DFT-LDA run on Sc3AlIn2N6 (space group C2/m) finished: lattice constant a = 9.924 Å, lattice constant b = 4.429 Å, lattice constant c = 6.271 Å, density = 6.050 g/cm³, mean distance to the nearest neighbour = 2.146 Å, β of the conventional cell = 108.7 °
DFT (PBEsol) run on wurtzite GaSb(101̄0) slab (space group #186), 15.2 Å film finished: ionization energy = 4.5 eV; vs measured: GaSb (F-43m): ionisation energy 4.76 eV
DFT (PBEsol) run on HfZrMo4 (space group F-43m), Sc substituting for Zr, 1 in 4 finished: substitution energy = 0.4 eV
DFT (PBEsol) run on PdSeS (space group P21/c) finished: lattice constant a = 5.606 Å, lattice constant b = 5.698 Å, lattice constant c = 7.416 Å, density = 6.099 g/cm³, mean distance to the nearest neighbour = 2.281 Å, β of the conventional cell = 91.29 °
DFT (PBE) run on ZnNiTe₂ (space group #164) (remark: doubtful: it includes the strain energy of another functional's geometry) finished: formation energy = -0.1 eV/atom
MACE-MPA-0 (machine-learned potential) run on W(111) slab, 14.6 Å film finished: surface energy = 4.0 J/m2; vs measured: W (Im-3m): mean surface energy 2.9 J/m² (crystal-vapour)
PET-OMat-S (machine-learned potential) run on InZnSiN₃ (space group #9) finished: formation energy = -0.5 eV/atom
PBE+D3(BJ) run on Hf2TiS6 (space group C2/m) finished: mean spacing of the layers = 5.684 Å
DFT (PBEsol) run on AuNi₃Sn₄ (space group #10) finished: volume = 18 Å³/atom
DFT (PBE) run on Sc₂SeTe₂(112̄0) slab (space group #187), 6.5 Å film finished: surface energy = 0.6 J/m2
DFT (r2SCAN) run on In2AlSb3 (space group P3m1) finished: theoretical smallest direct gap = 0.541 eV
revPBE run on Pt₃NiSi₄ (space group #26) (remark: doubtful: it includes the strain energy of another functional's geometry) finished: formation energy = -0.6 eV/atom
revPBE run on TiMoN₂(101̄0) slab (space group #164), 4.9 Å film (remark: doubtful: it includes the strain energy of another functional's geometry) finished: surface energy = 1.8 J/m2
WC run on CoAl, (100) thin film, about 8 Å thick (on the ordered crystal's own axes), with Si for the outermost Al finished: net magnetic moment = 0.3 μB/atom
DFT-LDA run on 1T'-MoTe₂, two-dimensional crystal, 1 layer finished: work function = 4.7 eV; vs measured: MoTe2 (1T' (monoclinic), P21/m): work function 4.5 eV (film, UPS)
MACE-MPA-0 (machine-learned potential) run on ordered HfSn₀.₅Si₀.₅O₄ (space group #35), point defect V_O⁰ (site 2 of 4), 24-atom cell, from the pure elements finished: formation energy = 4.9 eV
DFT (PBEsol) run on HfTiGe2Si2 (space group F222), (110) surface, 8.6 Å film finished: mean distance to the nearest neighbour = 2.552 Å, distance between the film's outermost nuclei = 7.839 Å, shortest distance between two atoms = 2.433 Å
HSE06+D3(BJ) run on Sn₂GeSe₆ (space group #12), two-dimensional crystal, 2 layers finished: electron affinity = 5.4 eV
AM05 run on GeSiAs₂O(010) slab (space group #9), 6.3 Å film (remark: doubtful: it includes the strain energy of another functional's geometry) finished: surface energy = 0.1 J/m2
rev-vdW-DF2 run on CoSO (space group P3m1), neutral S-on-Co antisite, 27-atom cell finished: mean outward shift of the defect site's first shell of neighbours = -0.101 Å, largest shift of a host atom = 0.314 Å
DFT-LDA run on ordered CdTe₀.₂₅Se₀.₇₅ (space group #215) finished: volume = 29 Å³/atom
DFT (r2SCAN) run on ordered InSe₀.₇₅S₀.₂₅ (space group #221) finished: volume = 25 Å³/atom
DFT-LDA run on ordered InTe₀.₅Se₀.₅ (space group #12) (remark: doubtful: it includes the strain energy of another functional's geometry) finished: formation energy = -0.3 eV/atom
DFT (PBEsol) run on LaH3 (space group Fm-3m), (110) surface, 9.7 Å film finished: electron affinity = 1.8 eV
DFT (PBE) run on Cu₆AlSn (space group #25) finished: formation energy = -0.1 eV/atom
DFT (PBE) run on Cr₃P (space group #82) (remark: doubtful) finished: density of states within about 0.4 eV of the Fermi level = 1.005 states/eV per atom
DFT (PBEsol) run on EuIn₂As₂ (space group #194), point defect Asᵢ⁰, 30-atom cell finished: largest shift of a host atom = 2.135 Å
DFT (PBE) run on Li, (110) thin film, about 7 Å thick, with Ag for the outermost Li finished: work function = 4.0 eV
PBE0@PBE run on MoSeTe (space group #164), two-dimensional crystal, 4 layers finished: electron affinity = 3.2 eV
DFT (PBEsol) run on LaSi2NbO8 (space group I-4m2), (100) surface, 10.3 Å film finished: ionization energy = 7.0 eV
DFT (PBEsol) run on ZrSnSe₄ (space group #74), point defect Zr_Sn⁰, 24-atom cell, from the pure elements (remark: doubtful: it includes the strain energy of another functional's geometry) finished: formation energy = -3.3 eV
rev-vdW-DF2 run on ordered ZnS₀.₅Se₀.₅ (space group #156), point defect S_Se⁰ (site 2 of 2), 32-atom cell, from the pure elements (remark: doubtful: it includes the strain energy of another functional's geometry) finished: formation energy = -0.5 eV